Simulation summary

When Co3Zr2Si4 (space group Cmce, no. 64) is calculated with r2SCAN, the density of states within about 0.4 eV of the Fermi level is 0.510 states/eV per atom. We ran PBEsol on Nb substituting for Ti in Ti2CrCo (space group Fm-3m) (1 in 16) and found that its density of states within about 0.4 eV of the Fermi level is 1.037 states/eV per atom, its spin polarisation near the Fermi level is -20.94 %, its net spin moment of the cell is 3.308 μB and its largest spin moment on one atom is 0.474 μB. When the (10-10) surface of Po (space group R-3m) (9.6 Å film) is calculated with HSE06, the calculated band gap is 0.00 eV. Experimentally, bulk Po (β, simple rhombohedral, R-3m) has a band gap of 0 eV (metallic, no gap). When Sr3Cu2Zn2As4 (space group P-3m1) is calculated with HISS, the density of states within about 0.4 eV of the Fermi level is 0.006 states/eV per atom. When Ni4FeHf (space group R3m, no. 160) is calculated with PBEsol, the energy of formation is -0.28 eV per atom. We ran HSE06 on a Ga_Zn center in ZnRh2Ta (space group I4/mmm, no. 139) (site fraction 1/8) (remark: doubtful: it includes the strain energy of another functional's geometry) and found that its substitution energy is -0.49 eV. We ran TPSSh on an As_P center in BSi2P (space group I-42d, no. 122) (site fraction 1/16) and found that its calculated widest gap near the Fermi level is 0.832 eV and its calculated gap between filled and empty levels is 0.832 eV. We ran SevenNet-l3i5 (machine-learned potential) on Ga3AlCu4O8 (space group C2/m, no. 12) and found that its bulk modulus is 157 GPa. We ran HSE06+D3(BJ) on a Be_Sb center in α-antimony tritelluride (site fraction 1/14) and found that its substitution energy is 0.42 eV. We ran r2SCAN on a Ge_Si center in Al6FeSi2 (space group P-62m, no. 189) (site fraction 1/6) and found that its density of states within about 0.4 eV of the Fermi level is 0.345 states/eV per atom. When vanadium substituting for nickel in trirutile-type nickel tantalate (site fraction 1/4) is calculated with AM05 (remark: doubtful: the moment doesn't fit the electron count, so bands are partly filled on this k-mesh), the net spin moment of the cell is 7.903 μB and the largest spin moment on one atom is 2.108 μB. We ran PBEsol on a Se_Be center in wurtzite beryllia (site fraction 1/36) (remark: doubtful: the cell isn't fully relaxed) and found that its calculated widest gap near the Fermi level is 1.954 eV and its calculated gap between filled and empty levels is 1.726 eV. Experimentally, undoped BeO (wurtzite, P63mc) has a band gap of 10.6 eV. We ran OFR2 on a film, in (0001) orientation, of In3Pt2 (thickness ≈ 11 Å, Ga substituted for the outermost In) (remark: doubtful) and found that its work function is 4.75 eV. We ran PBEsol+DMFT on a Ru_Fe center in CuAl2-type iron digermanide (site fraction 1/8) and found that its largest lasting moment of a d shell in the paramagnet is 1.177 μB and its largest instantaneous moment of a d shell is 1.994 μB. When Ca2N2I (010) (space group C2/c, no. 15) (film 4.1 angstroms in thickness) is calculated with r2SCAN, the calculated band gap is 0.00 eV. When Sn2Ga3CoLa3 (space group P-62m, no. 189) is calculated with PBEsol (remark: without LO-TO splitting), the top optical phonon is 169 cm⁻¹.